DFT results

Calculations on Ge₂Si in I-4m2, No. 119 (biaxially strained by +1% in the (110) plane) with r2SCAN yield a strain normal to the (110) plane of -0.695 %. With r2SCAN+rVV10, we obtain for SbVCl₄I₄ in Pmmm, No. 47 (shear strain of +4.5% between the [100] and [001] directions) a density of states within about 0.2 eV of the Fermi level of 0.255 states/eV per atom, a spin polarisation near the Fermi level of 8.08 % and a largest spin moment on one atom of 1.179 μB. In experiments on CdSe (P63mc), the band gap is 1.74 eV (300 K). With HSE06, we obtain for wurtzite CdSe in P63mc a calculated band gap of 1.6 eV. Calculations on La₂ScGaO₆ (lanthanum scandium gallium oxide) in Fm-3m, No. 225 with r2SCAN yield a density of 6.505 g/cm³, a mean distance to the nearest neighbour of 2.119 Å, a lattice constant a of 7.930 Å and a mean distance from the Ga site to its 6 nearest neighbours of 1.936 Å. With PET-OMAD-S (machine-learned potential), we obtain for W₂TeO₉ in Cmmm, No. 65 (remark: without LO-TO splitting) a highest zone-center phonon frequency of 952 cm-1. Calculations on ordered Hf₀.₂Ti₀.₈N in R-3m, No. 166 (-1.5% [11-20] uniaxial strain) with SevenNet-l3i5 (machine-learned potential) yield an energy relative to the unstrained cell of 2.328 meV/atom and a uniaxial stress, positive in tension of -4.988 GPa. With PET-MAD-S 1.6 (machine-learned potential), we obtain for zirconium orthosilicate in P2/c, No. 13 a lowest optical phonon at the zone centre (negative if imaginary) of 46.88 cm⁻¹. In the lab, SrZrO3 (Pnma) shows a volume of 13.79 Å³/atom (diffraction). Calculations on tetragonal SZO in I4/mcm, No. 140 with PBE yield a volume of 14 Å³/atom. Calculations on copper silver selenide in P4/nmm, No. 129 with PET-OMAD-S (machine-learned potential) yield a lowest optical phonon at the zone centre (negative if imaginary) of 46.11 cm⁻¹. With PBEsol, we obtain for Zn₃GaAlO₆ (zinc gallium aluminum oxide) in R3m, No. 160 (-3% [0001] uniaxial strain) a volume of 11 Å³/atom. With PBE, we obtain for intermetallic MoFe₂Al in Fm-3m, No. 225 (remark: not the ground state) a density of 7.808 g/cm³, a mean distance to the nearest neighbour of 2.530 Å, a lattice constant a of 5.844 Å and a mean distance from the Mo site to its 8 nearest neighbours of 2.530 Å. Calculations on Ti₂CoZnCa₆O₁₂ in R32, No. 155 with PBEsol yield a net magnetic moment of 0.1 μB/atom. With r2SCAN, we obtain for RbAg₇Co₂O₆ (rubidium silver cobalt oxide) in C2/m, No. 12 a net magnetic moment of 0.0 μB/atom. With PBE, we obtain for Ge₂SbAuO₅ in P3m1, No. 156 a density of states within about 0.2 eV of the Fermi level of 0.343 states/eV per atom. Calculations on PbCdTe₂ (lead cadmium telluride) in P-6m2, No. 187 with LDA yield a volume of 37 Å³/atom. As measured, unstrained SrTiO3 (Pm-3m) has a band gap of 3.2 eV (bulk). Calculations on cubic SrTiO3 in Pm-3m (+1.6% biaxial strain in the (110) plane) with PBE0 yield a calculated band gap of 4.0 eV.